DFT results

## K6CdTe4 (P63mc, no. 186)
PBE+D3(BJ) results
calculated minimum direct band gap: 1.637 eV
expt.: band gap 2.51 eV (powder, optical)

## HfNbSi2O8 (P2)
PBE results
cell volume per atom: 11.1 Å³/atom

## InAl2N3 (P63mc)
PBEsol results
cell volume per atom: 12.1 Å³/atom

## fcc Au, +1.6% biaxial strain in the (001) plane
LDA results
cell volume per atom: 16.9 Å³/atom
expt.: unstrained Au (Fm-3m): volume 16.88 Å³/atom (293 K, diffraction)

## WSe3 (Pm-3m)
r2SCAN results
min. optical phonon freq. at Γ (imag. as negative): -62.69 cm^-1

## Ni4Hg3Sn3 (P2/m)
r2SCAN results
D(E) averaged from about 0.2 eV below to about 0.2 eV above EF: 0.468 states/eV per atom

## WMoS4 (R3m, no. 160), +3% uniaxial strain along [11-20], other dimensions held
PBE+D3(BJ) results
average nearest-neighbor distance: 2.400 Å
shortest S nearest-neighbour distance: 2.396 Å
longest S bond length in the first coordination shell: 2.424 Å

## NdIr3B2 (P6/mmm, no. 191), -1.2% uniaxial strain along [11-20]
PBEsol results
remark: doubtful: the run may have ended in a false, metastable or unconverged electronic or spin state
D(E) averaged from about 0.2 eV below to about 0.2 eV above EF: 1.482 states/eV per atom
spin polarization near EF: 87.22 %
maximum local spin moment: 3.085 Bohr magnetons
strain energy: 11.46 meV atom⁻¹
uniaxial stress σ (positive in tension): -4.487 GPa

## Pt2NiCu9 (P4/mmm)
PW91 results
remark: doubtful
D(E) averaged from about 0.4 eV below to about 0.4 eV above EF: 0.464 states/eV per atom

## WMoTe4 (P-6m2, no. 187), +3% biaxial strain in the (0001) plane, other dimensions held
GW (G0W0 from PBE) results
calculated band gap Eg: 0.84 eV

## Fe5Co2Pt3 (P4/mmm, no. 123)
MACE-MPA-0 (machine-learned potential) results
cell volume per atom: 13.2 Å³/atom

## Sn2Cd6Se5Te3 (Pm)
LDA results
D(E) averaged from about 0.4 eV below to about 0.4 eV above EF: 0.152 states/eV per atom

## Co2Cu (P4/mmm)
SevenNet-l3i5 (machine-learned potential) results
cell volume per atom: 14.0 Å³/atom

## LaFeSi (P4/nmm, no. 129), -4.5% uniaxial strain along [001]
SevenNet-0 (machine-learned potential) results
min. optical phonon freq. at Γ (imag. as negative): 71.44 cm^-1

## A15 Cr3Si
LDA results
min. optical phonon freq. at Γ (imag. as negative): 219.1 cm^-1

## L12 Ni3Mn
PBEsol results
cell volume per atom: 10.8 Å³/atom
expt.: volume 11.60 Å³/atom (diffraction)